Formula, Symmetry, experimental value, Theory, Remark, Calculated band gap [eV]
Te2Se, P3m1, -, r2SCAN+rVV10, -, 0.54
Te2Cl, Fmmm, -, HSE06, -, 0.00
GaAlO3 (gallium aluminum oxide), P63/mmc, "GaAlO3 (alloy, R-3c): band gap 6.45 eV (film, XPS energy-loss onset)", HSE06, -, 5.10
Ba4SnI5 (barium tin iodide), C2/m, -, r2SCAN+rVV10, -, 0.32
TbNbO4, C2/m, -, r2SCAN, 4f levels left out, 3.80
Mn3F8 (manganese fluoride), P-1, -, r2SCAN+U, -, 1.16
Ba1 Bi1 Ni1 O6 Ru1, R3, -, r2SCAN, -, 1.32
intermetallic KRaBi, F-43m, -, HSE06, -, 0.86
Ba7In2Se6F8, C2/m, -, GW (G0W0 from r2SCAN), -, 2.79
diyttrium triselenide, Fddd, -, r2SCAN, -, 1.74
CsCuH2 (cesium copper hydride), I4/mcm, -, r2SCAN, -, 1.64
LaAgSnSe3 (lanthanum silver tin selenide), P3m1, -, HSE06, -, 1.75